Simulation summary

Compound, Space group, System, Functional, Remark, Result, experiment
beta-disilver selenide(001) slab, -, 15.4 Å film, r2SCAN, -, vacuum work function 5.24 eV, -
L12 Pt3Fe, "Pm-3m, #221", -, PBEsol, not the ground state, atomic volume 14.3 Å^3/atom, volume 14.42 Å³/atom (diffraction)
tetragonal Mn2ZnAl, "P4/mmm, #123", -, PBEsol, -, lowest q = 0 optical phonon frequency ν_opt (minus sign if imaginary) 177.2 cm^-1, -
TiN, P63/mmc, -, PBEsol, -, electronic density of states near the Fermi level (within about 0.4 eV) 0.362 states/eV per atom, -
1T-titanium(IV) selenide, "P-3m1, #164", -, PBE+D3(BJ), -, electronic density of states near the Fermi level (within about 0.4 eV) 0.321 states/eV per atom, -
tetragonal lead(II) titanate, -, "neutral Ti-site vacancy, 30-atom cell", PBEsol, -, maximum displacement of a host atom from its unrelaxed position 1.277 angstrom, -
demicheleite-(I) (bismuth thioiodide), -, "(010) face, 6.2 Å film", PW91, -, electron affinity (EA) 4.11 eV, "BiSI (Pnma): electron affinity 4.3 eV (film, nanostructure, UPS ionisation energy minus optical gap)"
cubic K2MgZnF6, "Fm-3m, #225", -, HSE06, -, calculated E_gap 7.86 eV, -
GeSiO4, C2221, "(110) surface, 15.0 Å film", PBE, doubtful: it includes the strain energy of another functional's geometry, surface energy γ 0.98 J m-2, -
rhombohedral Zn2NCl, "R3m, #160", -, PBE+D3(BJ), -, Voigt–Reuss–Hill shear modulus 16.64 GPa; Hill-averaged Young's modulus 44.83 GPa; c11 138.2 GPa; c12 65.47 GPa; c13 13.93 GPa; c33 51.77 GPa, -
trigonal Ge2SbGaTe5, "P3m1, #156", "neutral Te-site vacancy (next to 3 Ga), 36-atom cell, from the pure elements", PBE, doubtful: it includes the strain energy of another functional's geometry, defect formation enthalpy ΔH_f 0.74 eV, -
rhombohedral Cd4Te3Se, "R3m, #160", "neutral Cd-site vacancy (site 2 of 2), under -3% of biaxial strain in the (111) plane, 32-atom cell, from the pure elements", LDA, doubtful, defect formation enthalpy ΔH_f 1.78 eV, -